[GW (G₀W₀@PBEsol)] zinc-blende GaP in F-43m: calculated direct band gap = 2.411 eV; vs experiment: smallest direct gap = 2.76 eV (300 K)
[TPSS] Ga3AlIn2N6 in P31m, trigonal: calculated direct band gap = 1.215 eV
[PBE0@PBE] ordered In0.25Al0.75As in Amm2, orthorhombic: calculated direct band gap = 2.648 eV
[HSE06@PBE] Li2TaNbO6 in C2, +2% biaxial strain in the (100) plane, other dimensions held: calculated direct band gap = 5.912 eV
[PBE0] Sc2TaNbO8 in I-4, tetragonal, -3% (001) biaxial strain: calculated direct band gap = 6.298 eV
[HSE06@PBE] CdZn3S3Se in R3m, rhombohedral, +3% (0001) biaxial strain, out-of-plane dimension fixed: calculated direct band gap = 2.221 eV
[HSE06@PBE] ordered Mg0.5Zn0.5O in Pmn21, orthorhombic, uniaxial [010] strain of +2%: calculated direct band gap = 3.415 eV; vs experiment: Mg0.5Zn0.5O (alloy, P63mc): band gap = 4.5 eV (film)
[LDA] ScInAl2O6 in P-3m1, trigonal, at p = 9 GPa: calculated direct band gap = 3.388 eV
[PBE0] ordered Ge0.5Si0.5O2 in Cmmm, orthorhombic: calculated direct band gap = 5.314 eV
[LDA] ZrTi2GeO8 in Cm, monoclinic, shear strain of +1.5% between the [100] and [010] directions: calculated direct band gap = 2.654 eV
[HSE06@PBE] Ga3AlP4 in Pmm2, -2% uniaxial strain along [001]: calculated direct band gap = 2.134 eV
[optB88-vdW] Ca2H2ClBr in P4mm, -1% biaxial strain in the (001) plane: calculated direct band gap = 4.128 eV
[rev-vdW-DF2] BaCdAsF in P4/nmm, +2% uniaxial strain along [001]: calculated direct band gap = 1.002 eV
[HSE06] MgZnSi2N4 in Pc, monoclinic, uniaxial [010] strain of +2.4%: calculated direct band gap = 5.337 eV
[GW (G₀W₀@PBEsol)] ordered Ge0.75Si0.25O2 in R-3, rhombohedral: calculated direct band gap = 3.383 eV
[WC] ZrGeSiO6 in P2, monoclinic: calculated direct band gap = 4.525 eV
[HSE06@PBE] Sr2ZrPbO6 in P4mm, tetragonal: calculated direct band gap = 2.738 eV
[HSE06@PBE] AlB5N6 in Cm, at 16 GPa: calculated direct band gap = 7.249 eV
[HSE06] BaPbPBr in Pmm2, orthorhombic, using the BaPbPI cell parameters: calculated direct band gap = 1.663 eV
[HSE06] potassium hexachloroniobate(V) (KNbCl6) in F-43m, cubic, +2.4% (001) biaxial strain: calculated direct band gap = 3.024 eV
[r2SCAN] kappa-aluminium oxide, +2.4% (010) biaxial strain: calculated direct band gap = 5.629 eV; vs experiment: unstrained Al2O3 (sapphire, R-3c): band gap = 9.25 eV
[HSE06@PBE] In5GaTe2Se4 in P3m1, +3.6% biaxial strain in the (0001) plane (remark: doubtful: the gap is so narrow that the bands may be crossed or inverted): calculated direct band gap = 0.142 eV
[GW (G₀W₀@PBE)] Al2Ga2P3As in Pm, monoclinic, at p = 1 GPa: calculated direct band gap = 2.143 eV
[r2SCAN] ordered Sc0.5Ga0.5N in P3m1, trigonal: calculated direct band gap = 2.766 eV
[PBE] HfZrSi2O8 in P422: calculated direct band gap = 3.442 eV
[PBEsol] HfSeTe, two-dimensional (2D) nanosheet (remark: doubtful: the gap is so narrow that the bands may be crossed or inverted): calculated direct band gap = 0.588 eV
[r2SCAN] Mg3Y2P4 in P-43m, cubic: calculated direct band gap = 2.057 eV
[HSE06@PBE] PbZrO2Se in P4/mmm, tetragonal: calculated direct band gap = 1.464 eV
[rev-vdW-DF2] GaAl2N3 in Cm, monoclinic: calculated direct band gap = 3.108 eV; vs experiment: GaAl2N3 (alloy, P63mc): band gap = 4.87 eV (film, optical transmittance and reflectance)
[PBEsol0] WMoSe2Te2 in P-6m2, hexagonal, -1.2% (0001) biaxial strain: calculated direct band gap = 2.146 eV
[HSE06@PBE] t-selenium, uniaxial [11-20] strain of +3%: calculated direct band gap = 1.168 eV; vs experiment: unstrained Se (P3221): smallest direct gap = 1.95 eV (at an unstated temperature)
[PBE] Sr2SbNbO6 in Pmm2, orthorhombic: calculated direct band gap = 1.442 eV